Computed values

compound; symmetry; system; theory; remark; result; lab value
Cd3SbI3; #6; -; DFT (LDA); -; calculated minimum direct energy gap 0.585 eV; -
SnHgAs2; #8; -; WC; doubtful: it includes the strain energy of another functional's geometry; ΔE vs. I-42d order 43.85 meV per atom; -
InAgSr6; #139; -; DFT (PBEsol); -; average DOS within approximately ±0.2 eV of the Fermi level 0.947 states/eV per atom; -
Hf2MoSe3Te3; P3m1; -; hybrid DFT (HSE06); -; calculated VBM–CBM gap 0.00 eV; -
MnP-type WP; #62; uniaxial strain ∥ [010]: +0.75%; DFT (r2SCAN); -; cell volume per atom 14.6 Å^3/atom; unstrained WP (Pnma): volume = 14.39 Å³/atom (diffraction)
Ti2FePd9; P4/mmm; +4.5% shear strain between [001] and [100]; DFT (PBEsol); -; "average DOS within approximately ±0.4 eV of the Fermi level 0.625 states/eV per atom; near-EF spin polarization -26.51 %; maximum local spin moment 3.413 μ_B; energy difference ΔE with respect to the unstrained lattice 11.31 meV per atom; shear stress component 5.605 GPa"; -
Ga3Ni4Mg; #166; P = 4 GPa; SCAN+rVV10; -; average DOS within approximately ±0.2 eV of the Fermi level 0.430 states/eV per atom; -
Pd4W3V5; #107; I4mm ordered phase, 67% dissimilar pairs; optB88-vdW; -; calculated VBM–CBM gap 0.00 eV; -
VHf2S2Se4; #8; -; r2SCAN+D3(BJ); -; net spin moment 0.13 μB/atom; -
geikielite (MgTiO3); R-3; -1.5% uniaxial strain along [0001]; SevenNet-l3i5+D3(BJ) (machine-learned potential); -; cell volume per atom 10.2 Å^3/atom; unstrained MgTiO3 (R-3): volume = 10.25 Å³/atom (diffraction)
SnSiGeO6; P1; -; DFT (r2SCAN); -; conduction-band effective mass 0.48 m_0; -
NiPt2Si3; #160; -; PET-OMat-S (machine-learned potential); -; "c44 35.57 GPa; Poisson's ratio (Voigt–Reuss–Hill average) 0.432; longitudinal wave velocity of the polycrystalline aggregate 4.369 km/s; transverse acoustic velocity vT in polycrystalline form 1.510 km/s; Debye temperature from elastic constants 204.4 K"; -